Simulation summary

crystal  space group  case  theory  result  experiment
Be<sub>2</sub>ZnCl<sub>6</sub>  C222  -  PBEsol  m<sub>e</sub>* 0.63 m₀  -
InGa4AlSb6  Cm  -  PBE  volume 31.1 Å^3/atom  -
ordered YIn<sub>0.5</sub>Ga<sub>0.5</sub>Se<sub>3</sub>  P-6m2  -  HSE06  calculated smallest valence-to-conduction band gap at the same k-point 0.321 eV  -
AgAuB₂C₂  P3̄m1, #164  -2% biaxial strain in the (0001) plane  rev-vdW-DF2  density of states within about 0.2 eV of the Fermi energy 0.245 states/eV per atom; strain energy 18.63 meV per atom; direction-averaged in-plane stress σ<sub>ip</sub> (positive for tension) -13.89 GPa  -
HfSiO<sub>4</sub>  Cmmm  -  PET-MAD-S 1.6 (machine-learned potential)  volume 10.1 Å^3/atom  HfSiO4 (I41/amd): volume = 10.73 Å³/atom (diffraction)
PbTe  P6<sub>3</sub>/mmc  ε<sub>biax</sub> = -3% in the (0001) plane  CHGNet 0.3.0 (machine-learned potential)  volume 34.7 Å^3/atom  unstrained PbTe (Fm-3m): volume = 33.90 Å³/atom (diffraction)
Ba4GaTaO8  C2/m  +2.4% uniaxial strain along [100]  PBE  calculated smallest valence-to-conduction band gap at the same k-point 3.302 eV  -
C  -  2D sheet, uniaxially strained in-plane by +4.8%, normal to a shortest lattice vector  SCAN  valence band maximum below the vacuum level 4.40 eV  -